Computed values

formula  space group  system  observed  functional  remark  result
W2Mo2S5Se3  Cm, No. 8  two-dimensional structure, 2-layer slab  -  DFT (LDA)  doubtful  ionization energy 4.88 eV
SnSi3  R3m, No. 160  (11-20) facet, H-terminated 10.2 Å slab  -  DFT-HSE06  -  theoretical minimum vertical band gap 1.629 eV
CuCr2Se4  I4_1/amd, No. 141  Ti_Cr center, 1 out of 8  -  DFT (LDA)  -  cell parameter a 7.154 Å; unit-cell edge length c 10.12 Å; average distance from the dopant site to its 6 nearest neighbors 2.515 Å; per-atom volume change ΔV/V0 0.679 %
Ge2Si7C  Cm, No. 8  Ge_Si^{0} center (site 5 of 7), 30-site supercell, all Δμ = 0 relative to the elemental phases  -  DFT-PBE  doubtful: it includes the strain energy of another functional's geometry  formation energy 0.19 eV
HfPtGe2  Pmn2_1, No. 31  (100) facet, thickness t = 5.7 Å  -  r2SCAN+rVV10+SOC  doubtful  density of states N(E) averaged over approximately EF ± 0.2 eV 0.277 states/eV per atom
W2Mo2S3Te5  Pm  -  -  rev-vdW-DF2  -  cell parameter a 5.861 Å; unit cell dimension b 3.388 Å; unit-cell edge length c 13.58 Å
SnGe2SeTe2  P3m1  (11-20) surface, 8.4 Å film  -  LAK  doubtful: it includes the strain energy of another functional's geometry  E_surf 0.18 J/m2
BiGaTa2Se8  P2, No. 3  two-dimensional structure, 2-layer slab  -  PBE+D3(BJ)  -  cleavage energy 0.39 J/m2
MnGaSn  P4/nmm, No. 129  (100) facet, thickness t = 8.1 Å  -  MACE-MPA-0 (machine-learned potential)  -  E_surf 0.84 J/m2
CdBi2O6  Pmn2_1, No. 31  -  -  DFT-PBEsol  -  formation energy from the elements -0.83 eV per atom
Ni3Sb  Pmmn  -  volume = 13.02 Å³/atom (diffraction)  PET-OMat-S (machine-learned potential)  -  atomic volume 12.9 Å³/atom
PbSiGe2  P-4m2  -  -  DFT-r2SCAN  -  density of states N(E) averaged over approximately EF ± 0.4 eV 0.084 states/eV per atom
alpha-Si3N4  P31c  Al substituting for Si (site 1 of 2), 1 in 12  -  MACE-MPA-0+D3(BJ) (machine-learned potential)  -  substitutional energy 0.90 eV
GaAlO3  R3c, No. 161  -  GaAlO3 (alloy, R-3c): band gap = 6.45 eV (film, XPS energy-loss onset)  DFT-PBE  -  theoretical electronic band gap 3.90 eV
luzonite-type InGa3N4  -  -  -  GFN1-xTB (tight binding)  -  bulk elastic modulus 93 GPa
δ-GaSe  P63mc  sheet, 1 layer  -  DFT (LDA)  -  me* 0.14 mₑ